Calculated properties

According to TPSS, SrSnO2S (space group P4/mmm) (at a pressure of 3 GPa) (remark: doubtful) has a DOS near E_F (about ±0.2 eV) of 0.028 states/eV per atom.

In experiments on Ni (Fm-3m), the ordered moment is 0.62 μB (for Ni, neutron scattering). At the GGA-PBE level, Ni (space group Fm-3m) shows a DOS near E_F (about ±0.2 eV) of 1.674 states/eV per atom, a Fermi-surface average of v_F of 2.844 10⁵ m/s, a spin polarisation near the Fermi level of -79.24 % and a highest spin moment of any atom of 0.702 Bohr magnetons.

At the r²SCAN level, GeInSbSe4 (space group I-4m2) shows a DOS near E_F (about ±0.2 eV) of 0.156 states/eV per atom.

At the GGA-PBEsol level, Ta2NbN3 (space group Cm) (+2% biaxial strain in (001), no Poisson relaxation) shows a DOS near E_F (about ±0.2 eV) of 0.053 states/eV per atom, a total energy per atom referenced to zero strain of 21.27 meV atom⁻¹ and an average in-plane stress (tensile positive) of 15.52 GPa.

According to GGA-PBE, a 2D sheet of SnSeTe (in the unit cell of ZrSeTe) has a DOS near E_F (about ±0.2 eV) of 0.425 states/eV per atom.

According to LDA, Sn2SbBr (space group Amm2) (at 1.5 GPa) has a DOS near E_F (about ±0.2 eV) of 0.318 states/eV per atom and a Fermi-surface average of v_F of 5.989 10⁵ m/s.

According to GGA-PBEsol, HgTiNSb (space group P3m1) (remark: doubtful) has a DOS near E_F (about ±0.2 eV) of 0.144 states/eV per atom.

According to LDA, Ge3C2 (space group Imm2) has a DOS near E_F (about ±0.2 eV) of 0.145 states/eV per atom.

As measured, Fe0.5Ni0.5 (alloy, Fm-3m) has an ordered moment of 2.6 μB (for Fe, neutron diffraction and magnetometry). At the vdW-DF-cx level, tetrataenite (FeNi) shows a DOS near E_F (about ±0.2 eV) of 0.630 states/eV per atom, a Fermi-surface average of v_F of 4.587 10⁵ m/s, a spin polarisation near the Fermi level of -30.51 %, a highest spin moment of any atom of 2.554 Bohr magnetons and a total energy with respect to the CsCl structure type of -155.6 meV atom⁻¹.

At the r²SCAN level, Re3B (space group Cmcm) (-1.5% (001) biaxial strain) shows a DOS near E_F (about ±0.2 eV) of 0.539 states/eV per atom and an average in-plane stress (tensile positive) of -9.098 GPa.

At the PBE+D3(BJ) level, InS (space group P63/mmc) (started as NiAs type) shows a DOS near E_F (about ±0.2 eV) of 0.339 states/eV per atom, a Fermi-surface average of v_F of 7.186 10⁵ m/s and a total-energy difference E − E_P63/mmc of 98.54 meV atom⁻¹.

At the GGA-PBE level, hcp Ag (space group P6_3/mmc) (-1% (0001) biaxial strain) shows a DOS near E_F (about ±0.2 eV) of 0.293 states/eV per atom, a Fermi-surface average of v_F of 13.14 10⁵ m/s and an average in-plane stress (tensile positive) of -1.660 GPa.

At the SCAN level, Au4C2Ge (space group R3m) shows a DOS near E_F (about ±0.2 eV) of 0.405 states/eV per atom.

At the LDA level, PdAu2Ag2Sb (space group P-4m2) (+3% [110]/[001] shear strain) shows a DOS near E_F (about ±0.2 eV) of 0.418 states/eV per atom, a total energy per atom referenced to zero strain of 1.259 meV atom⁻¹ and a shear stress of 0.727 GPa.

At the GGA-PBE level, cubic BaPbO3 (space group Pm-3m) (remark: doubtful) shows a DOS near E_F (about ±0.2 eV) of 0.171 states/eV per atom.

At the rev-vdW-DF2 level, PdTe2 (space group P-3m1) shows a DOS near E_F (about ±0.2 eV) of 0.509 states/eV per atom and a Fermi-surface average of v_F of 6.169 10⁵ m/s.

At the LDA level, fluorite-type Al2Cu shows a DOS near E_F (about ±0.2 eV) of 0.275 states/eV per atom and a Fermi-surface average of v_F of 11.55 10⁵ m/s.

At the WC level, Ni3Ga4 (space group C2/m) shows a DOS near E_F (about ±0.2 eV) of 0.471 states/eV per atom.

According to r²SCAN, Ag3Cu3Sn2 (space group P-6m2) (uniaxial [1-100] strain of +1.2%) has a DOS near E_F (about ±0.2 eV) of 0.251 states/eV per atom, a total energy per atom referenced to zero strain of 0.590 meV atom⁻¹ and a uniaxial stress (+ tensile, − compressive) of 1.012 GPa.

At the GGA-PBE level, TiVCo2 (space group Pmm2) (in the unit cell of TiTaCo2) shows a DOS near E_F (about ±0.2 eV) of 1.311 states/eV per atom, a Fermi-surface average of v_F of 2.137 10⁵ m/s, a spin polarisation near the Fermi level of 6.35 % and a highest spin moment of any atom of 0.394 Bohr magnetons.

According to GGA-PBEsol, GePbCSn (space group P3m1) has a DOS near E_F (about ±0.2 eV) of 0.287 states/eV per atom.

According to rev-vdW-DF2, HfTiN (space group Cmmm) (uniaxial [010] strain of -1.2%) has a DOS near E_F (about ±0.2 eV) of 0.443 states/eV per atom.

According to r²SCAN, Sr2HfNbO6 (space group P4/mmm) has a DOS near E_F (about ±0.2 eV) of 0.232 states/eV per atom.

According to AM05, Ta2TiC3 (space group I4/mmm) has a DOS near E_F (about ±0.2 eV) of 0.309 states/eV per atom.